First-principles data

Within PET-OMat-S (machine-learned potential), La3AlC [Pm-3m] is found to have an arithmetic mean of the Voigt and Reuss shear moduli of 34.77 GPa, a VRH Young's modulus of 85.60 GPa, an elastic constant C11 of 104.0 GPa, an elastic constant C12 of 27.51 GPa, an elastic constant C44 of 32.62 GPa and a Poisson's ratio νH in the Hill approximation of 0.231.
Within MACE-MPA-0 (machine-learned potential), ordered Mg0.2Zn0.8O [R3m, No. 160] is found to have an arithmetic mean of the Voigt and Reuss shear moduli of 43.23 GPa, a VRH Young's modulus of 116.5 GPa, an elastic constant C11 of 202.6 GPa, an elastic constant C12 of 97.64 GPa, an elastic constant C13 of 81.87 GPa and an elastic constant C33 of 214.8 GPa.
Within SevenNet-0 (machine-learned potential), zincblende HgSe is found to have an arithmetic mean of the Voigt and Reuss shear moduli of 9.10 GPa, a VRH Young's modulus of 25.47 GPa, an elastic constant C11 of 48.67 GPa, an elastic constant C12 of 38.45 GPa, an elastic constant C44 of 13.40 GPa and a Poisson's ratio νH in the Hill approximation of 0.399. Experimentally, it has a shear modulus of 14.8 GPa (isotropic average of measured elastic constants), a C11 of 61 GPa (cubic), a C12 of 43.1 GPa (at 300 K, by pulse-echo sound-velocity measurements), a C44 of 22.7 GPa (zinc blende, 292 K, ultrasound) and a Poisson's ratio of 0.361 (isotropic average of measured elastic constants).
hexagonal Na3Sb [P63/mmc] (on the lattice of Na3Bi) was studied in PET-OMat-S (machine-learned potential), where its arithmetic mean of the Voigt and Reuss shear moduli equals 8.72 GPa, its VRH Young's modulus equals 21.62 GPa, its elastic constant C11 equals 28.48 GPa, its elastic constant C12 equals 11.02 GPa, its elastic constant C13 equals 2.69 GPa and its elastic constant C33 equals 35.12 GPa.
anti-Ruddlesden-Popper Ca4P2O (in the Ca4As2O lattice) was studied in DFT-LDA, where its arithmetic mean of the Voigt and Reuss shear moduli equals 45.24 GPa, its VRH Young's modulus equals 108.1 GPa, its elastic constant C11 equals 139.6 GPa, its elastic constant C12 equals 17.52 GPa and its elastic constant C13 equals 26.49 GPa.
Ti2Ru4PtAl3 [R3m, No. 160] was studied in PET-OMat-S (machine-learned potential), where its arithmetic mean of the Voigt and Reuss shear moduli equals 107.6 GPa, its VRH Young's modulus equals 274.5 GPa, its elastic constant C11 equals 344.0 GPa, its elastic constant C12 equals 132.9 GPa, its elastic constant C13 equals 136.1 GPa and its elastic constant C33 equals 337.6 GPa.
Within r2SCAN meta-GGA, ordered Cd0.5Zn0.5S [P-4m2, No. 115] (in the CdZnSe2 lattice) is found to have an arithmetic mean of the Voigt and Reuss shear moduli of 24.17 GPa, a VRH Young's modulus of 58.91 GPa, an elastic constant C11 of 70.59 GPa, an elastic constant C12 of 8.66 GPa and an elastic constant C13 of 24.00 GPa.
CaF2-type CoSi2 was studied in MACE-MPA-0 (machine-learned potential), where its arithmetic mean of the Voigt and Reuss shear moduli equals 72.92 GPa, its VRH Young's modulus equals 194.4 GPa, its elastic constant C11 equals 240.9 GPa, its elastic constant C12 equals 169.9 GPa and its elastic constant C44 equals 117.6 GPa. In experiments on it, the Young's modulus is 160 GPa, the C11 is 225 GPa (single crystal, 298 K, ultrasonic), the C12 is 138 GPa (single crystal, 298 K, ultrasonic) and the C44 is 84 GPa (single crystal, 298 K, ultrasonic).
Within MACE-MPA-0+D3(BJ) (machine-learned potential), Cd2HgZn3S6 [P3m1] is found to have an arithmetic mean of the Voigt and Reuss shear moduli of 18.05 GPa, a VRH Young's modulus of 49.49 GPa, an elastic constant C11 of 87.19 GPa, an elastic constant C12 of 51.82 GPa, an elastic constant C13 of 44.32 GPa and an elastic constant C33 of 123.9 GPa.
Within DFT (PBEsol), wurtzite CdS is found to have an arithmetic mean of the Voigt and Reuss shear moduli of 17.33 GPa, a VRH Young's modulus of 47.51 GPa, an elastic constant C11 of 85.77 GPa, an elastic constant C12 of 52.38 GPa and an elastic constant C13 of 45.06 GPa. When CdS (P63mc) is measured, the shear modulus is 15 GPa (hexagonal, polycrystal, 293 K), the Young's modulus is 45 GPa, the C11 is 86.5 GPa, the C12 is 53.2 GPa and the C13 is 51 GPa.
Within MACE-MPA-0 (machine-learned potential), BaPbNb2O6 [P4/mmm] is found to have an arithmetic mean of the Voigt and Reuss shear moduli of 56.63 GPa, a VRH Young's modulus of 152.7 GPa, an elastic constant C11 of 285.8 GPa, an elastic constant C12 of 110.3 GPa, an elastic constant C13 of 114.4 GPa and an elastic constant C33 of 257.9 GPa.
Within revPBE, Ag2CaO2 [C2/c, No. 15] is found to have an arithmetic mean of the Voigt and Reuss shear moduli of 11.87 GPa, a VRH Young's modulus of 32.33 GPa, a Poisson's ratio νH in the Hill approximation of 0.362, a polycrystalline longitudinal sound velocity of 3.319 km s⁻¹ and a transverse elastic wave velocity in the polycrystal of 1.544 km s⁻¹.
Within PET-MAD-S 1.6 (machine-learned potential), ordered Sc0.5Ga0.5N [P3m1, No. 156] (in the ScAlN2 lattice) is found to have an arithmetic mean of the Voigt and Reuss shear moduli of 59.75 GPa, a VRH Young's modulus of 161.7 GPa, an elastic constant C11 of 282.6 GPa, an elastic constant C12 of 140.9 GPa, an elastic constant C13 of 144.4 GPa and an elastic constant C33 of 229.2 GPa.
In2NP [P-4m2] was studied in r2SCAN meta-GGA, where its arithmetic mean of the Voigt and Reuss shear moduli equals 38.97 GPa, its VRH Young's modulus equals 102.9 GPa, its elastic constant C11 equals 161.6 GPa, its elastic constant C12 equals 58.68 GPa, its elastic constant C13 equals 79.01 GPa and its elastic constant C33 equals 109.2 GPa.
Within PET-OMat-S (machine-learned potential), NbW2C2N [P3m1] is found to have an arithmetic mean of the Voigt and Reuss shear moduli of 240.2 GPa, a VRH Young's modulus of 586.9 GPa, an elastic constant C11 of 656.3 GPa, an elastic constant C12 of 198.0 GPa, an elastic constant C13 of 160.7 GPa and an elastic constant C33 of 823.9 GPa.
Zn4SnSiO8 [F-43m] was studied in DFT (PBE), where its arithmetic mean of the Voigt and Reuss shear moduli equals 39.63 GPa, its VRH Young's modulus equals 109.7 GPa, its elastic constant C11 equals 183.4 GPa, its elastic constant C12 equals 143.5 GPa and its elastic constant C44 equals 62.59 GPa.
ordered Na0.5Li0.5AuGe [Imm2, No. 44] was studied in PET-OMat-S (machine-learned potential), where its arithmetic mean of the Voigt and Reuss shear moduli equals 20.07 GPa, its VRH Young's modulus equals 53.40 GPa, its Poisson's ratio νH in the Hill approximation equals 0.330, its polycrystalline longitudinal sound velocity equals 3.143 km s⁻¹, its transverse elastic wave velocity in the polycrystal equals 1.582 km s⁻¹ and its θD^el equals 195.7 K.
Within rigid-ion Morse (force field), ZrGeSi2O8 [C2, No. 5] is found to have an arithmetic mean of the Voigt and Reuss shear moduli of 12.39 GPa, a VRH Young's modulus of 16.62 GPa, a Poisson's ratio νH in the Hill approximation of -0.329, a polycrystalline longitudinal sound velocity of 2.578 km s⁻¹, a transverse elastic wave velocity in the polycrystal of 2.036 km s⁻¹ and a θD^el of 255.3 K.
Within DFT (PBEsol), argutite (GeO2) is found to have an arithmetic mean of the Voigt and Reuss shear moduli of 133.9 GPa, a VRH Young's modulus of 339.1 GPa, an elastic constant C11 of 302.0 GPa, an elastic constant C13 of 174.7 GPa, an elastic constant C33 of 554.6 GPa and an elastic constant C44 of 145.4 GPa. Measurements on it find a shear modulus of 150 GPa (tetragonal, isotropic average), a Young's modulus of 378 GPa (tetragonal, isotropic average), a C11 of 337.2 GPa (single crystal, ultrasonics), a C13 of 187.4 GPa (single crystal, ultrasonics), a C33 of 599.4 GPa (rutile structure, 298 K) and a C44 of 161.5 GPa (rutile structure, 298 K).
MoSn2 [P6_222, No. 180] was studied in r2SCAN meta-GGA, where its arithmetic mean of the Voigt and Reuss shear moduli equals 80.71 GPa, its VRH Young's modulus equals 202.1 GPa, its elastic constant C11 equals 235.3 GPa, its elastic constant C12 equals 69.90 GPa and its elastic constant C13 equals 86.36 GPa.
CrMn2GaN [P4_2/mmc, No. 131] was studied in SevenNet-l3i5 (machine-learned potential), where its arithmetic mean of the Voigt and Reuss shear moduli equals 71.29 GPa, its VRH Young's modulus equals 193.9 GPa, its Γ-point frequency of the computational cell's topmost phonon branch equals 634.8 cm-1, its energy relative to the Pmm2 ordering equals -4.656 meV per atom, its Poisson's ratio νH in the Hill approximation equals 0.360 and its polycrystalline longitudinal sound velocity equals 6.641 km s⁻¹.
Within PBEsol+D3, MgO [F-43m, No. 216] is found to have an arithmetic mean of the Voigt and Reuss shear moduli of 39.22 GPa, a VRH Young's modulus of 105.9 GPa, an elastic constant C44 of 75.50 GPa, a transverse elastic wave velocity in the polycrystal of 3.753 km s⁻¹ and a θD^el of 548.5 K. In experiments on MgO (Fm-3m), the shear modulus is 131 GPa and the Debye temperature is 946 K (calorimetric, low-temperature limit). In experiments on MgO (cubic, Fm-3m), the Young's modulus is 300 GPa (polycrystal, 293 K). In experiments on MgO (rock salt, Fm-3m), the transverse speed of sound is 6.046 km/s (298 K, Hill average of single-crystal elastic constants, ultrasonic pulse).
Within MACE-MPA-0 (machine-learned potential), NbCo6Ge6 [P6/mmm, No. 191] is found to have an arithmetic mean of the Voigt and Reuss shear moduli of 77.04 GPa, a VRH Young's modulus of 201.8 GPa, an elastic constant C11 of 281.8 GPa, an elastic constant C12 of 129.7 GPa, an elastic constant C13 of 100.3 GPa and an elastic constant C33 of 368.7 GPa.
Within MACE-MPA-0 (machine-learned potential), Fe5Cu3 [I4/mmm] is found to have an arithmetic mean of the Voigt and Reuss shear moduli of 57.33 GPa, a VRH Young's modulus of 153.4 GPa, an elastic constant C11 of 280.0 GPa, an elastic constant C12 of 63.48 GPa, an elastic constant C13 of 130.3 GPa and an elastic constant C33 of 208.6 GPa.
Within PET-OMat-S (machine-learned potential), Ti3CN2 [C2/m, No. 12] is found to have an arithmetic mean of the Voigt and Reuss shear moduli of 178.1 GPa, a VRH Young's modulus of 433.3 GPa, a Poisson's ratio νH in the Hill approximation of 0.216, a polycrystalline longitudinal sound velocity of 9.742 km s⁻¹, a transverse elastic wave velocity in the polycrystal of 5.861 km s⁻¹ and a θD^el of 901.7 K.
Ga2AlPAs2 [Cm, No. 8] was studied in GFN1-xTB (tight binding), where its arithmetic mean of the Voigt and Reuss shear moduli equals 32.10 GPa and its VRH Young's modulus equals 81.77 GPa.
Within PET-OMAD-S (machine-learned potential), SiC7 [P-43m, No. 215] is found to have an arithmetic mean of the Voigt and Reuss shear moduli of 309.9 GPa, a VRH Young's modulus of 711.0 GPa, an elastic constant C11 of 670.9 GPa, an elastic constant C12 of 168.6 GPa and an elastic constant C44 of 356.6 GPa.
W2Ni [Fm-3m] was studied in EAM (force field), where its arithmetic mean of the Voigt and Reuss shear moduli equals 40.31 GPa, its VRH Young's modulus equals 113.1 GPa, its elastic constant C11 equals 252.5 GPa, its elastic constant C12 equals 165.0 GPa, its elastic constant C44 equals 38.16 GPa and its Poisson's ratio νH in the Hill approximation equals 0.403.
Li3AgBr4 [R-3m] was studied in SevenNet-l3i5+D3(BJ) (machine-learned potential), where its arithmetic mean of the Voigt and Reuss shear moduli equals 13.82 GPa, its VRH Young's modulus equals 36.49 GPa, its elastic constant C11 equals 53.58 GPa, its elastic constant C12 equals 21.70 GPa, its elastic constant C13 equals 23.77 GPa and its elastic constant C33 equals 59.68 GPa.
Y5AlAs6 [P-6m2, No. 187] was studied in PET-MAD-S 1.6+D3(BJ) (machine-learned potential), where its arithmetic mean of the Voigt and Reuss shear moduli equals 15.99 GPa, its VRH Young's modulus equals 44.14 GPa, its elastic constant C11 equals 81.40 GPa, its elastic constant C12 equals 73.12 GPa, its elastic constant C13 equals 21.61 GPa and its elastic constant C33 equals 160.6 GPa.
Within AM05, NaBr [P6_3/mmc, No. 194] (initial space group P-62m) is found to have an arithmetic mean of the Voigt and Reuss shear moduli of 8.84 GPa, a VRH Young's modulus of 22.78 GPa, an energy relative to the CsCl-type phase of -86.69 meV per atom, a Poisson's ratio νH in the Hill approximation of 0.289, a polycrystalline longitudinal sound velocity of 3.107 km s⁻¹ and a transverse elastic wave velocity in the polycrystal of 1.692 km s⁻¹. In experiments on NaBr (Fm-3m), the shear modulus is 11.4 GPa and the Young's modulus is 30 GPa (polycrystal, 298 K). In experiments on NaBr (rock salt, Fm-3m), the Poisson's ratio is 0.264 (295 K, Hill average of single-crystal constants, ultrasonic pulse), the longitudinal speed of sound is 3.355 km/s (295 K, Hill average of single-crystal elastic constants, ultrasonic pulse) and the transverse speed of sound is 1.928 km/s (298 K, Hill average of single-crystal elastic constants, ultrasonic pulse).
Within SevenNet-0 (machine-learned potential), BaScBO3F2 [P-62c, No. 190] is found to have an arithmetic mean of the Voigt and Reuss shear moduli of 21.15 GPa, a VRH Young's modulus of 56.18 GPa, an elastic constant C11 of 92.17 GPa, an elastic constant C12 of 65.91 GPa, an elastic constant C13 of 28.34 GPa and an elastic constant C33 of 76.02 GPa.